Computed values

formula, symmetry, method, result, expt.
ZrSi2, Pnma, GGA-PBE, volume 17 Å3/atom, ZrSi2 (Cmcm): volume = 16.79 Å³/atom (diffraction)
LaRh2Te2, "I4/mmm, No. 139", r²SCAN, crystal density 8.72 g/cc; cohesive energy (E_coh) 4.65 eV/atom; DOS at the Fermi level 0.45 per eV per atom, -